| formula | space group | functional | computed Eg [eV] | lab value |
|---|---|---|---|---|
| rock-salt zirconium monocarbide | - | TPSS | 0.00 | - |
| MoAlB MAB phase | Cmcm | rev-vdW-DF2 | 0.00 | band gap 0 eV (a metal, no gap) |